HISS+SOC predicts that Ra2ZrSnO6 (radium zirconium tin oxide) [Fm-3m, No. 225] has a volume per atom of 14.6 Å³ per atom. DFT (r2SCAN) gives BC8 Si (-1% isotropic strain within the (111) plane) a volume per atom of 18.0 Å³ per atom. As measured, unstrained Si (Ia-3) has a volume of 18.26 Å³/atom (diffraction). DFT-PBEsol gives Mn2NiSi (manganese nickel silicide) [P4/mmm, No. 123] a volume per atom of 11.0 Å³ per atom. DFT (r2SCAN) gives Fr3HBrCl [C2/m, No. 12] a volume per atom of 44.3 Å³ per atom. DFT (r2SCAN) predicts that Hf6NiGe2 (hafnium nickel germanide) [P-62m, No. 189] (uniaxially strained by +1% along [0001]) has a volume per atom of 19.0 Å³ per atom. PBE0+SOC gives Y2AlN3 (yttrium aluminum nitride) [Immm, No. 71] a volume per atom of 12.6 Å³ per atom. DFT (r2SCAN) predicts that HfV2C2 (hafnium vanadium carbide) [Immm, No. 71] has a volume per atom of 12.0 Å³ per atom. DFT (r2SCAN) predicts that PbSn2ZnS4 (lead tin zinc sulfide) [Cm, No. 8] (-3% isotropic strain within the (100) plane) has a volume per atom of 25.0 Å³ per atom. PET-OMat-S (machine-learned potential) predicts that B2AsP [R3m, No. 160] (superlattice with 2/2 periodicity) has a volume per atom of 12.9 Å³ per atom. WC predicts that In2Ga2AsP3 [R3m, No. 160] (at p = 2 GPa) has a volume per atom of 23.3 Å³ per atom. EAM (force field) predicts that the Ag-Pt-Cu compound AgPtCu4 [F-43m, No. 216] has a volume per atom of 12.9 Å³ per atom. DFT-PBEsol predicts that Au2AgZn [P4/mmm] (at 16 GPa) has a volume per atom of 14.7 Å³ per atom.